First-principles data

At the DFT (r2SCAN) level, L12 ZrPt3 (Pm-3m) shows a shear modulus of 111 GPa and a Young's modulus of elasticity of 288 GPa.
According to an optimally tuned hybrid (PBE-based), Hg2SiO4 (P42/n) has a short-range HFX fraction α_SR (tuned) of 30.0 % and a spread of the Wannier function used for tuning of 0.95 Å².
In the lab, Cs2ZrO3 (Cmcm) shows a density of 5.2 g/cm³ (orthorhombic, theoretical (X-ray) density). At the r²SCAN0 level, cesium metazirconate (Cs2ZrO3) (Cmcm, #63) shows a calculated direct gap E_g^dir of 6.51 eV, a crystal density of 5.22 g/cc and a ΔE vs. competing phases of -72 meV/atom.
At the a Pourbaix diagram (r²SCAN, with tabulated energies of ions and oxides) level, Ir2Cd2O7 (Fd-3m, #227) shows a highest proportion of atoms, excluding oxygen and hydrogen, that pass into solution or the gas phase between pH 5 and 9 and between 0.6 and 1 V of 50 %, a volume ratio of oxygen-containing solid products to the parent phase at its least stable point within pH 5 to 9 and 0.6 to 1 V of 0.0 and a worst-case driving force for decomposition in water (5 ≤ pH ≤ 9, 0.6 to 1 V) of 0.27 eV/atom.
According to r²SCAN+rVV10, AgLaO2 (R-3m, #166) has a calculated bandgap energy of 3.30 eV.
At the derived from G₀W₀@HSE06 level, Cs3SbS2F4 (P1, #1) (start: HSE06) shows a band gap increase from HSE06 to G0W0 of 1.72 eV.
According to hybrid DFT (HSE06), K2MgNi3O8 (C2/m) has a calculated direct gap E_g^dir of 2.86 eV.
At the r²SCAN+U level, FeNi3LiO5 (Cm, #8) shows a formation energy of -1.51 eV/atom.
At the DFT (r2SCAN) level, Cs3CrMn2As3 (Cmme) shows a magnetic moment per atom of 0.00 μB/atom.
At the DD-r²SCANH level, monoclinic lithium metaborate shows a smallest vertical gap relative to the band gap E_g, both from DD-r2SCANH of 0.00 eV.
According to r²SCAN+U+rVV10, MoCrCl6 (P-31m, #162) has a crystal density of 3.05 g/cc and a ΔE vs. competing phases of 52 meV/atom.
At the DFT (PBE) level, Ni3Sb4O6F6 (I-43m) shows a formation energy of -1.52 eV/atom.
At the DFT (PBE) level, digallium pentatelluride (Ga2Te5) (I4/m, #87) shows a magnetic moment per atom of 0.00 μB/atom.
According to r²SCAN+U, FeAgOF2 (Ima2, #46) has a crystal density of 6.06 g/cc and a ΔE vs. competing phases of 34 meV/atom.
At the r²SCAN+rVV10 level, CuMoCl4 (R-3) shows a formation energy of -0.98 eV/atom.
According to r²SCAN+U, GaNiF6 (R-3, #148) has a formation energy of -2.35 eV/atom.
At the DFT (r2SCAN) level, Co2Na3SiO6 (C2/m, #12) shows a formation energy of -1.87 eV/atom.
At the DFT (r2SCAN) level, Sn2Co6Mn3Te (Immm, #71) shows a largest local moment of 3.54 μB, a saturation magnetization of 1.24 T, an absolute DOS spin polarization at E_F of 94 % and a ferromagnetic stabilization energy relative to the lowest competing magnetic order of 131.8 meV per magnetic atom.
In experiments on MnVAs (P4/nmm), the volume is 14.97 Å³/atom (diffraction). According to DFT (r2SCAN), MnVAs (Amm2, #38) has an average volume per atom of 14.1 Å³/atom.
At the hybrid DFT (HSE06) level, MnCr2Se3S (Cm) shows a calculated direct gap E_g^dir of 1.59 eV.
At the DFT (PBE) level, CuCs5Se3 (P6_3/mmc, #194) shows a crystal density of 3.62 g/cc, a ΔE vs. competing phases of 8 meV/atom and a cohesive energy (E_coh) of 2.63 eV/atom.
According to a learned potential, which relaxed it where DFT didn't, Cd2Mn2CsP3 (R3m, #160) has a volume from machine-learning force field relaxation without DFT refinement of 24.17 Å³/atom, a formation energy after relaxation with a machine-learned potential only of -0.327 eV/atom and an energy above the convex hull after relaxation with a machine-learned potential alone of 129 meV/atom.
According to DFT (r2SCAN), TlMnTe2 (C2/m) has a magnetic moment per atom of 0.00 μB/atom.
At the DFT (r2SCAN) level, La3Y5Mg5Zn2 (I4mm) shows a largest local moment of 0.22 μB, a saturation magnetization of 0.04 T, an absolute DOS spin polarization at E_F of 2 % and a ferromagnetic stabilization energy relative to the lowest competing magnetic order of 0.0 meV per magnetic atom.